First-principles data

We ran MACE-MPA-0 (machine-learned potential) on Ge₂Bi₂Se₂Te₃ (space group #8) and found that its E_form is -0.2 eV per atom. We ran SevenNet-l3i5 (machine-learned potential) on ZrGa₃ intermetallic (space group #139) and found that its E_form is -0.5 eV per atom. We ran PBE+D3(BJ) on GeSSe (space group #156) and found that its E_form is -0.2 eV per atom. We ran DFT-PBE on NiVSbO₆ (space group #9) (remark: not the ground state; doubtful: it includes the strain energy of another functional's geometry) and found that its E_form is -1.5 eV per atom. When LaAs₃O₈ (space group #8) is calculated with MACE-MPA-0 (machine-learned potential), the E_form is -1.7 eV per atom. We ran DFT-PBE on Ag₂ZnGeH₈ (space group #156) and found that its E_form is 0.4 eV per atom. When Ga₃Al₄As₇ (gallium aluminum arsenide) (space group #160) (R3m order with 43% unlike pairs) is calculated with DFT-PBE, the E_form is -0.4 eV per atom. When Ni₃Cu₃Sn₂ intermetallic (space group #160) is calculated with DFT-PBEsol, the E_form is -0.1 eV per atom. We ran DFT-PBEsol on NbWSi (niobium tungsten silicide) (space group #189) and found that its E_form is -0.5 eV per atom. When ordered W₀.₅Mo₀.₅Se₃ (space group #99) is calculated with DFT-PBEsol, the E_form is 0.2 eV per atom. We ran DFT-PBEsol on Fe2Re (space group P63/mmc) (remark: doubtful: it includes the strain energy of another functional's geometry) and found that its E_form is 0.0 eV per atom. We ran DFT (LDA) on cubic perovskite AgMgF₃ and found that its E_form is -2.9 eV per atom. We ran DFT-r2SCAN on ScAgSTe (space group Pmm2) and found that its E_form is -1.1 eV per atom. We ran DFT-r2SCAN on Li2TiWO6 (space group P4/m) (remark: doubtful: it includes the strain energy of another functional's geometry) and found that its E_form is -2.6 eV per atom. We ran AM05 on Al₃As₂Sb (space group #6) (remark: doubtful: it includes the strain energy of another functional's geometry) and found that its E_form is -0.3 eV per atom. We ran PET-OMat-S (machine-learned potential) on TaWSe₄ (tantalum tungsten selenide) (space group #187) (remark: doubtful: it includes the strain energy of another functional's geometry) and found that its E_form is -0.6 eV per atom. We ran DFT-PBE on CaFe₄Sb₁₂ skutterudite (remark: doubtful: it includes the strain energy of another functional's geometry) and found that its E_form is 0.0 eV per atom. We ran r2SCAN+rVV10 on Sn2CO2 (space group I-4m2) and found that its E_form is -0.6 eV per atom. Measurements on FeCo2Ge (Fm-3m) find a formation enthalpy of -0.1202 eV/atom (powder, 298 K, high-temperature direct synthesis calorimetry). We ran DFT-r2SCAN on Heusler FeCo2Ge (space group Fm-3m) and found that its E_form is -0.2 eV per atom. When Na2Ba6BiAsO12 (space group R-3) is calculated with MACE-MPA-0+D3(BJ) (machine-learned potential), the E_form is -2.4 eV per atom. When RuCoP₃ (ruthenium cobalt phosphide) (space group #116) is calculated with DFT-PBE, the E_form is -0.1 eV per atom. We ran DFT-PBE on Er₄SmNi₂Bi intermetallic (space group #140) and found that its E_form is -0.4 eV per atom. We ran DFT-PBEsol on Na₂ZnSnO₄ (sodium zinc tin oxide) (space group #2) and found that its E_form is -1.7 eV per atom. We ran optB88-vdW on CaYScTe₂Se₂ (space group #10) and found that its E_form is -1.7 eV per atom.